MnVO4, (100) surface slab, ~10 Å slab cut parallel to {110} of the tetragonal parent structure, with S occupying the outermost O sites / PBE / calculated band-gap energy: 0.00 eV
cubic CsO4Cl, (110) surface plane, 11.4 Å thin film / PBE+D3(BJ) (remark: doubtful: the cells may differ in a second way, such as a distortion that only some of them made, so their differences needn't come from the stated change) / calculated band-gap energy: 4.93 eV
tetragonal AgGaS2 / PBE0@PBE / calculated band-gap energy: 2.94 eV; vs lab value: band gap 2.7 eV
KO3Cl phase II [R3m, no. 160], (11-20) surface plane, 11.4 Å thin film / HSE06@PBE / calculated band-gap energy: 6.75 eV; vs lab value: bulk KO3Cl (P21/m): band gap 8.0 eV (reflection and photoemission yield spectra)
Ga [R-3m] / rev-vdW-DF2 / calculated band-gap energy: 0.00 eV; vs lab value: Ga (Cmce): band gap 0 eV (a metal, no gap)
ZrI2 [Pmn21], sheet, 1 layer / HSE06@PBE / calculated band-gap energy: 0.86 eV; vs lab value: bulk ZrI2 (β (WTe2 type), Pmn21): band gap 0.1 eV (approximate, electrical)
FeSi-type CoGe, (001) surface plane, 11.6 Å thin film / PBEsol / calculated band-gap energy: 0.00 eV; vs lab value: bulk CoGe (P213): band gap 0 eV (metallic, no gap)
SnPtS4 [P2/m, no. 10] / HSE06@PBE / calculated band-gap energy: 1.27 eV
MnZnCl4 [C2/m, no. 12] / vdW-DF / calculated band-gap energy: 1.91 eV
Ge2SbBiSe5 [P3m1, no. 156], 2D form, 1 monolayer / LDA / calculated band-gap energy: 0.54 eV
2H-WSSe [P63mc, no. 186], 2D form, N = 2 layers / LDA / calculated band-gap energy: 1.05 eV; vs lab value: WSSe (P3m1): optical gap 1.9 eV (film, 1 layer, 0 K, photoluminescence)
NaLiGa8 [C2/m, no. 12] / PBEsol / calculated band-gap energy: 0.00 eV
hexagonal Na3Sb [P63/mmc, no. 194] / HSE06@PBE / calculated band-gap energy: 1.02 eV; vs lab value: band gap 1.1 eV (hexagonal, Na3As type, n-type)
rock-salt LiCl [Fm-3m, no. 225], (001) surface plane, 12.9 Å thin film / HSE06 / calculated band-gap energy: 7.04 eV; vs lab value: bulk LiCl (rock salt, Fm-3m): band gap 9.4 eV (mostly low-temperature values)
rhombohedral GeTe, (11-20) surface plane, 12.7 Å thin film / PBE0@PBE / calculated band-gap energy: 1.62 eV; vs lab value: bulk GeTe (R3m): optical gap 0.5 eV
WMoSe4 [Cc, no. 9], 2D form, 1 monolayer / HSE06@PBE / calculated band-gap energy: 2.11 eV; vs lab value: Mo0.5W0.5Se2 (monolayer, P63/mmc): optical gap 1.57 eV (monolayer, 300 K, photoluminescence)